First-principles data

DFT-r2SCAN run on β-Ge3N4 (space group P63/m), (11-20) surface finished: semilocal ionisation energy = 6.39 eV, semilocal electron affinity = 3.72 eV
DFT-r2SCAN run on HfTi4N4 (space group I4/m), (001) surface finished: surface energy = 1.59 J/m2
DFT-r2SCAN run on ZrNi₃Ga₂ (space group P6₃/mmc), (10-12)-oriented surface finished: work function = 4.07 eV
r²SCAN+U run on Ni₂Te₃O₈ (space group C2/c) (remark: without scattering by spins) finished: lattice thermal conductivity along a at 300 K by the Boltzmann equation in r2SCAN+U = 3.58 W/(m K), lattice thermal conductivity along b at 300 K by the Boltzmann equation in r2SCAN+U = 3.45 W/(m K), lattice thermal conductivity along c at 300 K by the Boltzmann equation in r2SCAN+U = 4.14 W/(m K), lattice thermal conductivity in its best direction at 300 K by the Boltzmann equation in r2SCAN+U = 4.27 W/(m K), mean lattice thermal conductivity with one isotope of each element at 300 K by the Boltzmann equation in r2SCAN+U = 3.71 W/(m K)
r²SCAN+rVV10 run on Ca₂CoO₃ (space group Immm), (110)-oriented surface finished: surface energy = 1.03 J/m2
DFT-HSE06 run on K2Bi8Se13 (space group C2/m) finished: computed least direct gap = 1.47 eV; vs experimental value: K2Bi8Se13 (β, P21/m): optical gap 0.54 eV (approximate value, optical)
DFT-r2SCAN run on orthorhombic NaTaO3 (space group Pnma), (120) surface finished: surface energy = 1.28 J/m2
DFT-r2SCAN run on TaGa2 (space group Cmcm) finished: volume = 16.0 Å³/atom
r²SCAN+rVV10 run on AgZnInSe3 (space group Cm) finished: energy of formation = -0.59 eV/atom
DFT-r2SCAN run on half-Heusler LiGaSi finished: energy of formation = -0.24 eV/atom
DFT-HSE06 run on La₂InTe (space group Cmcm) finished: free path beyond which half of the heat is carried at 300 K by the Boltzmann equation in HSE06 = 28.8 nm, share of the heat-carrying phonons' scattering that is by four-phonon collisions at 300 K by the Boltzmann equation in HSE06 = 14.4 %
DFT-HSE06 run on zincblende magnesium monoxide finished: electronic permittivity = 2.76, lowest optical vibration at Γ = 504 cm⁻¹, highest vibration at Γ, with the longitudinal shift = 719 cm⁻¹; vs experimental value: MgO (Fm-3m): electronic permittivity 2.95 (table mostly at 300 K)
DFT-r2SCAN run on pyrite-type PtSb2 (space group Pa-3) finished: volume = 22.9 Å³/atom; vs experimental value: volume 22.28 Å³/atom (diffraction)
DFT-r2SCAN run on Hf₆NiAl₂ (space group P-62m) finished: volume = 19.5 Å³/atom
DFT-r2SCAN run on SbO(PO₄) (space group C2/c) finished: density = 4.43 g/cm³, energy above competing phases = -105 meV/atom, cohesive energy = 4.82 eV/atom
DFT-r2SCAN run on Zr₄CuP (space group P4/mcc), (100)-oriented surface finished: surface energy = 1.97 J/m2